Simulation summary

Measurements on TaO2 (P42/mnm) find a band gap of 0.3 eV (film, spectroscopic ellipsometry). At the rSCAN level, rutile TaO$_{2}$ in P4$_{2}$/mnm (at p = 9 GPa) shows a computed energy gap of 0.0 eV.

At the HSE06@PBE level, monoclinic silver lead oxide (Ag$_{2}$PbO$_{2}$) in C2/c shows a computed energy gap of 2.4 eV.

At the HSE06@PBE level, trigonal ordered Cd$_{0.5}$Zn$_{0.5}$Te in P3m1 shows a computed energy gap of 1.6 eV.

At the GW (G0W0@PBE) level, trigonal ordered MgSe$_{0.25}$Te$_{0.75}$ in P3m1 (+1% (0001) biaxial strain) shows a computed energy gap of 3.2 eV.